Calculated properties

Calculations on Mg2Ac4Ni2O11N (space group Pm) (close pair) with CAM-B3LYP (remark: doubtful) yield a computed maximum bandgap in the neighbourhood of the Fermi energy of 4.569 eV. Calculations on the neutral nitrogen vacancy (V(N)) (site 2 of 6) in trigonal ScGa2Al3N6 (space group P3m1) (36-atom simulation cell) with GW (G0W0@HSE06) yield a computed maximum bandgap in the neighbourhood of the Fermi energy of 1.622 eV and a computed energy separation between the highest filled and lowest empty states of 1.426 eV. Calculations on tetragonal digallium pentatelluride (space group I4/m) with DD-r2SCANH yield a computed maximum bandgap in the neighbourhood of the Fermi energy of 1.601 eV and a computed energy separation between the highest filled and lowest empty states of 1.601 eV. When Ga2Te5 (I4/m) is measured, the smallest direct gap is 1.36 eV (film, optical absorption corrected for scattering). With AM05+U, we obtain for vanadium at the calcium position in monoclinic CaGe2O5 (substituted fraction x = 1/4) a computed maximum bandgap in the neighbourhood of the Fermi energy of 1.224 eV and a computed energy separation between the highest filled and lowest empty states of 1.176 eV. With DFT (r2SCAN), we obtain for Eu substituting for La in La2YLuO6 (space group P21/c) (1 in 8) a computed maximum bandgap in the neighbourhood of the Fermi energy of 3.830 eV and a computed energy separation between the highest filled and lowest empty states of 0.609 eV. Calculations on Li substituting for Zr (8-fold site) in Zr3GeO8 (space group I-42m) (1 in 6) with optB86b-vdW yield a computed maximum bandgap in the neighbourhood of the Fermi energy of 3.550 eV and a computed energy separation between the highest filled and lowest empty states of 0.000 eV. Calculations on hafnium at the tin position (Hf(Sn)) in ilmenite-type cadmium metastannate (substituted fraction x = 1/8) with BEEF-vdW yield a computed maximum bandgap in the neighbourhood of the Fermi energy of 1.560 eV and a computed energy separation between the highest filled and lowest empty states of 1.560 eV. As measured, undoped CdSnO3 (ilmenite, R-3) has a band gap of 3.07 eV. With hybrid DFT (HSE06), we obtain for lead at the silicon position (Pb(Si)) in orthorhombic MgCu2SiSe4 (space group Pmn2_1) (substituted fraction x = 1/4) a computed maximum bandgap in the neighbourhood of the Fermi energy of 1.190 eV and a computed energy separation between the highest filled and lowest empty states of 1.190 eV. Calculations on germanium at the boron position (Ge(B)) in tetragonal Li2AlBS4 (space group I-4) (substituted fraction x = 1/8) with DFT (r2SCAN) yield a computed maximum bandgap in the neighbourhood of the Fermi energy of 2.291 eV and a computed energy separation between the highest filled and lowest empty states of 0.510 eV. With LC-ωPBE, we obtain for copper at the zinc position (Cu(Zn)) (site 3 of 3) in monoclinic MgZn3O4 (space group Cc) (substituted fraction x = 1/12) (remark: doubtful) a computed maximum bandgap in the neighbourhood of the Fermi energy of 8.045 eV. Experimentally, Mg0.25Zn0.75O (alloy, wurtzite, P63mc) has a band gap of 3.8 eV (film, 300 K, optical absorption). With hybrid DFT (HSE06), we obtain for the neutral oxygen interstitial (O(i)) in monoclinic ScInAl6N8 (space group C2/m) (32-atom simulation cell) a computed maximum bandgap in the neighbourhood of the Fermi energy of 3.467 eV and a computed energy separation between the highest filled and lowest empty states of 3.467 eV. Calculations on stannite Cu2HgGeS4 with r2SCAN+rVV10 yield a computed maximum bandgap in the neighbourhood of the Fermi energy of 0.317 eV and a computed energy separation between the highest filled and lowest empty states of 0.317 eV. In experiments on Cu2HgGeS4 (high-temperature orthorhombic, Pmn21), the band gap is 1.6 eV. Calculations on In7GaP6As2 (space group P3m1) with hybrid DFT (HSE06) yield a computed maximum bandgap in the neighbourhood of the Fermi energy of 0.702 eV and a computed energy separation between the highest filled and lowest empty states of 0.702 eV. With RS-DDH, we obtain for orthorhombic In4Se3S (space group Pmm2) a computed maximum bandgap in the neighbourhood of the Fermi energy of 1.355 eV and a computed energy separation between the highest filled and lowest empty states of 1.355 eV. Calculations on rubidium at the strontium position (Rb(Sr)) in monoclinic SrHOI (space group C2/m) (substituted fraction x = 1/8) with TM yield a computed maximum bandgap in the neighbourhood of the Fermi energy of 3.903 eV and a computed energy separation between the highest filled and lowest empty states of 0.000 eV. Calculations on the neutral selenium self-interstitial (Se(i)) in tetragonal Zn5S2SeTe2 (space group I-4m2) (30-atom simulation cell) with DD-PBE0 yield a computed maximum bandgap in the neighbourhood of the Fermi energy of 2.091 eV and a computed energy separation between the highest filled and lowest empty states of 2.091 eV.